| Crystal | Symmetry | System | Functional | Remark | Result | measured |
|---|---|---|---|---|---|---|
| trigonal In<sub>5</sub>AlSb<sub>6</sub> | No. 156 | - | DFT-r2SCAN | - | computed smallest direct gap 0.263 eV | - |
| C40H24S2 | P-1 | - | HSE06+D3(BJ) | - | computed smallest direct gap 1.257 eV | C40H24S2 (P-1): optical gap = 1.81 eV (film, UV-vis absorption onset) |
| triclinic CuAg<sub>3</sub>Hg<sub>2</sub>Si<sub>2</sub>S<sub>8</sub> | No. 1 | under 0.5 GPa pressure | GW (G₀W₀@r²SCAN) | - | computed smallest direct gap 1.328 eV | - |
| orthorhombic HgBrI | No. 36 | under 4 GPa pressure | HSE06+D3 | - | computed smallest direct gap 2.142 eV; median energy of the optical transitions 6.373 eV | HgBrI (alloy, Cmc21) at ambient pressure: band gap = 2.7 eV (approximate absorption edge from UV-vis diffuse reflectance) |
| tetragonal Cs<sub>2</sub>InF<sub>5</sub> | No. 123 | biaxial ε<sub>∥</sub> = +1.5%, (001) plane | GAM | - | computed smallest direct gap 5.050 eV | - |
| orthorhombic C<sub>14</sub>H<sub>8</sub>ClNO<sub>2</sub> | No. 19 | under 1.5 GPa pressure | HSE06+D3(BJ) | doubtful: the cell isn't fully relaxed | computed smallest direct gap 2.755 eV | - |
| C9H7N3OS | P-1 | - | HSE06+D3 | - | computed smallest direct gap 3.237 eV; hole mass (harmonic mean over directions) 3.951 m_e | - |
| ordered W<sub>0.5</sub>Mo<sub>0.5</sub>O<sub>3</sub> | - | 2D slab | HSE12s | - | computed smallest direct gap 4.030 eV; hole mass (harmonic mean over directions) 1.068 m_e | - |
| Ca2PtO4 | Cmmm | - | DD-PBE0 | - | computed smallest direct gap 4.053 eV | - |
| tetragonal MgGeP<sub>2</sub> | No. 122 | biaxial ε<sub>∥</sub> = +3%, (001) plane | DFT-HSE06 | - | computed smallest direct gap 1.843 eV; hole mass (harmonic mean over directions) 0.287 m_e; median energy of the optical transitions 5.264 eV; energy relative to the unstrained cell 9.870 meV/atom; mean in-plane stress, positive in tension 2.369 GPa | unstrained MgGeP2 (sphalerite, F-43m): band gap = 2.0 eV |
| tetragonal HfSnO<sub>4</sub> | No. 129 | - | DFT-HSE06 | - | computed smallest direct gap 2.809 eV | - |
| monoclinic C<sub>6</sub>H<sub>4</sub>BrNO<sub>3</sub> | No. 14 | under 1 GPa pressure | optPBE-vdW | - | computed smallest direct gap 1.551 eV | - |
| monoclinic Y<sub>2</sub>SnTe<sub>4</sub> | No. 8 | under 1 GPa pressure | GLLB-SC | - | computed smallest direct gap 1.334 eV | - |
| Ba2InO3Br | P4/nmm | - | DFT-PBEsol | - | computed smallest direct gap 2.365 eV | - |
| tetragonal K<sub>2</sub>SrCdSb<sub>2</sub> | No. 115 | - | DFT-HSE06 | - | computed smallest direct gap 1.173 eV | - |
| rhombohedral Mg<sub>2</sub>ScTaO<sub>6</sub> | No. 146 | - | TASK | - | computed smallest direct gap 5.601 eV | - |
| monoclinic Sc<sub>2</sub>O<sub>3</sub> | - | under 1.5 GPa pressure | DFT-HSE06 | - | computed smallest direct gap 5.580 eV | Sc2O3 (Ia-3) at ambient pressure: band gap = 6.0 eV (approximate) |
| monoclinic C<sub>4</sub>H<sub>6</sub>N<sub>6</sub>Se<sub>3</sub> | No. 15 | - | rVV10 | - | computed smallest direct gap 1.062 eV | - |
| tetragonal AgAuZnSiSe<sub>4</sub> | No. 82 | - | DFT-HSE06 | - | computed smallest direct gap 1.041 eV | - |
| monoclinic Mg<sub>2</sub>Zn<sub>4</sub>Se<sub>5</sub>Te | No. 8 | biaxial ε<sub>∥</sub> = -1%, (100) plane | GW (G₀W₀@r²SCAN) | - | computed smallest direct gap 2.443 eV | - |
| tetragonal Cs<sub>2</sub>PbF<sub>2</sub>Cl<sub>4</sub> | No. 139 | - | SCAN | - | computed smallest direct gap 2.409 eV | - |
| rhombohedral Tl<sub>3</sub>SbF<sub>6</sub> | No. 146 | - | DFT-HSE06 | - | computed smallest direct gap 4.771 eV; hole mass (harmonic mean over directions) 1.555 m_e | - |
| cubic CSe<sub>2</sub> | No. 205 | - | DFT-HSE06 | - | computed smallest direct gap 3.298 eV | - |
| zinc-blende MgSe | No. 216 | strained +1.12% in shear between [001] and [110] | DFT-PBEsol | - | computed smallest direct gap 2.489 eV | unstrained MgSe (zincblende, F-43m): band gap = 4.0 eV |
| alpha-SnSe | Pnma | +2.25% shear strain between [100] and [001] | DFT-HSE06 | - | computed smallest direct gap 1.406 eV | unstrained SnSe (orthorhombic (GeS-type, Pnma)): smallest direct gap = 1.07 eV (single crystal, 20 K, photoreflectance) |
| orthorhombic Hf<sub>3</sub>SnO<sub>8</sub> | No. 65 | - | DFT-HSE06 | - | computed smallest direct gap 3.726 eV | - |
| InGa5Al2P2As6 | Fmm2 | -1.5% biaxial strain in the (001) plane | DFT-HSE06 | - | computed smallest direct gap 1.709 eV | - |
| trigonal Hg<sub>2</sub>Cd<sub>6</sub>S<sub>7</sub>Se | No. 156 | biaxial ε<sub>∥</sub> = +2%, (11-20) plane | DFT-HSE06 | - | computed smallest direct gap 1.129 eV; energy relative to the unstrained cell 5.018 meV/atom; mean in-plane stress, positive in tension 1.683 GPa | - |
| tetragonal Pb<sub>4</sub>CdS<sub>4</sub>Te | No. 87 | [100] axis strained uniaxially by +1% | DFT-HSE06 | - | computed smallest direct gap 1.510 eV; energy relative to the unstrained cell 0.476 meV/atom; uniaxial stress, positive in tension 0.615 GPa | - |
| tetragonal Al<sub>4</sub>C<sub>2</sub>SSe | No. 82 | - | M06-SX | - | computed smallest direct gap 2.440 eV; hole mass (harmonic mean over directions) 0.446 m_e | - |
| tetragonal Be<sub>2</sub>Hg<sub>2</sub>ZnTe<sub>5</sub> | No. 119 | - | DFT-HSE06 | - | computed smallest direct gap 1.476 eV | - |
| monoclinic La<sub>2</sub>SSe<sub>2</sub> | No. 12 | - | GW (G₀W₀@r²SCAN) | - | computed smallest direct gap 3.164 eV | - |